Simulation summary

Within r²SCAN+rVV10, ScRu₂Si₂ (I4/mmm) is found to have a volumetric mass density of 6.47 g cm⁻³, an energy above the lowest-energy combination of other phases of 43 meV per atom, a cohesive energy per atom of 6.29 eV per atom and a DOS at EF of 0.48 per eV per atom. TiAlSi (Cmcm) was studied in DFT (r2SCAN), where its atomic volume equals 15 Å³ per atom. Within r²SCAN+rVV10, HfGeSe3 (Pnma) is found to have an E_form of -1.0 eV per atom. Si2HCl (P3m1) was studied in DFT (r2SCAN), where its net magnetization equals 0.0 μB per atom. Within DFT (r2SCAN), Ta₃Ir₁₂Ge₂ (Amm2) is found to have a modulus of rigidity (G) of 155 GPa and a Young's modulus E of 393 GPa. Within DFT (r2SCAN), Cr₄ZrN₅ (C2/m) is found to have a modulus of rigidity (G) of 165 GPa and a Young's modulus E of 404 GPa. KCa2Au4 (I4/mmm) was studied in DFT (PBEsol), where its net magnetization equals 0.0 μB per atom. In experiments on HfO2 (Pbca), the bulk modulus is 220 GPa (at room temperature, by x-ray diffraction under pressure). orthorhombic-I HfO₂ was studied in r²SCAN, Reuss's bound at 300 K, where its r2SCAN Reuss-averaged bulk modulus at 300 K equals 233.9 GPa. Within DFT (PBEsol), RbYTi₂O₆ (P4/mmm) is found to have an E_form of -3.1 eV per atom. Within r²SCAN, against HSE06's band edges, N on O's site in Sr2Sc2O5 (Ima2) is found to have a donor level below the CBM of 3.29 eV, an acceptor ionization energy ΔEA from the valence band edge of 1.95 eV and a depth of the deepest energy level introduced by nitrogen of 1.95 eV. Within derived from HSE06, and from the study of doping limits (r²SCAN+rVV10, against HSE06's band edges), LiAl₂SbTe₂ (I-4m2) is found to have an energy span from the hole-doping limit to the electron-doping limit of 1.31 eV. Ta5Mo5S2 (Immm) was studied in r²SCAN+rVV10, where its volumetric mass density equals 11.29 g cm⁻³, its energy above the lowest-energy combination of other phases equals 218 meV per atom, its cohesive energy per atom equals 6.76 eV per atom and its DOS at EF equals 0.57 per eV per atom. SnGeTe₂ (R3m) was studied in r²SCAN+rVV10, where its volumetric mass density equals 6.28 g cm⁻³, its energy above the lowest-energy combination of other phases equals 28 meV per atom and its cohesive energy per atom equals 3.28 eV per atom. Within DFT (r2SCAN), SrRhGaGe (Pnma) (no spin) is found to have a volumetric mass density of 6.56 g cm⁻³, a cohesive energy per atom of 4.14 eV per atom and a DOS at EF of 0.453 per eV per atom. Within r²SCAN+rVV10, Ba₄Pt₂Se (R-3m) is found to have a volumetric mass density of 6.28 g cm⁻³, a cohesive energy per atom of 4.56 eV per atom and a DOS at EF of 0.278 per eV per atom. Within DFT (r2SCAN), YNiPb₃ (I4/mmm) is found to have a net magnetization of 0.0 μB per atom. CuMn₁₅Se₁₅I (Cm) was studied in hybrid DFT (HSE06), where its atomic volume equals 26 Å³ per atom. Within RPBE, the (001) face of Mg₂Cr₈Ir₄Pd₉Ag (Pm) is found to have a DFT-RPBE adsorption energy E_ads of O of 0.99 eV, an adsorption energy of CO calculated with the RPBE functional of -1.22 eV and a DFT-RPBE adsorption energy of atomic oxygen minus that of CO of 2.21 eV. Within DFT (r2SCAN), the (010) face of IrSiP₃ (Pc) is found to have an ionisation energy of 5.4 eV. Within DFT (r2SCAN), the (100) face of Sc₂WRu₅B₂ (P4/mbm) is found to have a work function Φ of 3.9 eV. Ca₄V₂O₉ (P2₁/c) was studied in DFT (r2SCAN), where its net magnetization equals 0.0 μB per atom. Within r²SCAN+rVV10, Cd₂Al₄S₇ (Fmm2) is found to have an atomic volume of 22 Å³ per atom. NaCa₅Cr₄Si₅O₂₀(AsO₄) (I-4c2) was studied in r²SCAN+U, where its calculated min. direct gap equals 3.43 eV and its calculated band gap including spin-orbit coupling equals 3.41 eV. Ge₅O(AsO₄)₆ (R-3) was studied in DFT (r2SCAN), where its volumetric mass density equals 3.97 g cm⁻³, its energy above the lowest-energy combination of other phases equals 15 meV per atom and its cohesive energy per atom equals 4.45 eV per atom.